First-principles data

According to GGA-PBEsol, tetragonal HfSiS in P4/nmm (-1% biaxial strain in the (001) plane) has a cell volume per atom of 16 Å^3/atom. In the lab, unstrained HfSiS (P4/nmm) shows a volume of 16.52 Å³/atom (diffraction).
At the vdW-DF-cx level, AlB2-type tantalum diboride in P6/mmm shows a cell volume per atom of 9 Å^3/atom. In experiments on it, the volume is 8.98 Å³/atom (diffraction).
According to r²SCAN, Cs3TaO8 in I-42m (+1.5% biaxial strain in the (110) plane) has a cell volume per atom of 19 Å^3/atom.
According to r²SCAN, tetragonal In2TeSe in P4/mmm (at 3 GPa) has a cell volume per atom of 25 Å^3/atom.
According to GGA-PBEsol, LiBi in P4/mmm (at 1 GPa) has a cell volume per atom of 23 Å^3/atom.
At the GGA-PBEsol level, monoclinic SnGe3Te4 in Cm (-1.2% biaxial strain in the (001) plane) shows a cell volume per atom of 27 Å^3/atom.
According to SevenNet-0 (machine-learned potential), trigonal AlBNAs in P3m1 has a cell volume per atom of 13 Å^3/atom.
At the LAK level, SrIBr in P4/nmm (at 1 GPa) shows a cell volume per atom of 38 Å^3/atom.
At the GGA-PBEsol level, orthorhombic TiTa in Cmmm (+2% biaxial strain in the (001) plane) shows a cell volume per atom of 17 Å^3/atom.
According to PET-OMAD-S (machine-learned potential), orthorhombic SnGe2N4 in Imma has a cell volume per atom of 11 Å^3/atom.
At the GGA-PBE level, cesium tin(IV) iodide double perovskite (-2% uniaxial strain along [111]) shows a cell volume per atom of 48 Å^3/atom. Measurements on unstrained Cs2SnI6 (Fm-3m) find a volume of 43.67 Å³/atom (293 K, diffraction).
According to SevenNet-l3i5 (machine-learned potential), triclinic Bi3AsO7 in P-1 (-0.5% biaxial strain in the (001) plane) has a cell volume per atom of 15 Å^3/atom.
According to GFN1-xTB (tight binding), Ga5AlP6 in R3 has a cell volume per atom of 22 Å^3/atom.
According to RPBE+D3, rhombohedral InAlSb2 in R3m has a cell volume per atom of 33 Å^3/atom.
According to revPBE, hexagonal NbTi3O8 in P63mc has a cell volume per atom of 12 Å^3/atom.
At the GGA-PBEsol level, cubic silicon diarsenide shows a cell volume per atom of 18 Å^3/atom. In the lab, it shows a volume of 18.21 Å³/atom (diffraction).
According to PET-OMat-S (machine-learned potential), hexagonal AcI3 (actinium iodide) in P63/m has a cell volume per atom of 43 Å^3/atom.
According to PET-MAD-S 1.6 (machine-learned potential), Ga3AlO6 in Cm (+2% biaxial strain in the (001) plane) has a cell volume per atom of 10 Å^3/atom.
At the MACE-MPA-0 (machine-learned potential) level, rhombohedral BiRuO3 in R3c (+1.2% uniaxial strain along [0001]) shows a cell volume per atom of 13 Å^3/atom.
At the GGA-PBE level, Tm2Fe12P7 in P-6 shows a cell volume per atom of 12 Å^3/atom.
At the MACE-MPA-0 (machine-learned potential) level, rhombohedral Cd4ZnS3Se2 in R3m (+0.8% biaxial strain in the (0001) plane) shows a cell volume per atom of 27 Å^3/atom.
At the MACE-MPA-0 (machine-learned potential) level, monoclinic Y2GeSiO7 in Cm (+0.75% biaxial strain in the (010) plane) shows a cell volume per atom of 14 Å^3/atom.
According to PET-OMat-S (machine-learned potential), Ge2Bi2S2Te3 in Cm has a cell volume per atom of 32 Å^3/atom.
According to PET-MAD-S 1.6 (machine-learned potential), hexagonal Sc2Ga in P63/mmc has a cell volume per atom of 20 Å^3/atom.